DFT results

| Formula | Space group | Method | Remark | Result | measured |
|---|---|---|---|---|---|
| BaSrCa$_{2}$Sn$_{2}$ intermetallic | P4mm | HSE | - | computed direct band gap 0.85 eV | - |
| GaTe4(NH2) | P1 | HSE06+D3 | - | computed direct band gap 1.65 eV; density 5.59 g/cm^3; ΔE vs. competing phases 28 meV atom⁻¹ | - |
| CaMg3SiN4 | I41/a | HSE | - | computed direct band gap 3.91 eV | - |
| LiLuF4 | I4/mcm | HSE | - | computed direct band gap 9.59 eV | LiLuF4 (scheelite, I41/a): band gap 10.4 eV (single crystal) |
| InAlP$_{2}$ (indium aluminum phosphide) | Pna2$_{1}$ | HSE | - | computed direct band gap 2.53 eV | Al0.5In0.5P (alloy, F-43m): smallest direct gap 2.69 eV (film, 5 K) |
| Ra$_{2}$MoO$_{5}$ (radium molybdenum oxide) | Pna2$_{1}$ | HSE | - | computed direct band gap 4.32 eV; density 7.74 g/cm^3 | - |
| Ho$_{2}$Ge$_{2}$O$_{7}$ | Fd-3m | HSE | 4f levels left out | computed direct band gap 5.39 eV | - |
| GeClF | P212121 | HSE | - | computed direct band gap 4.93 eV | - |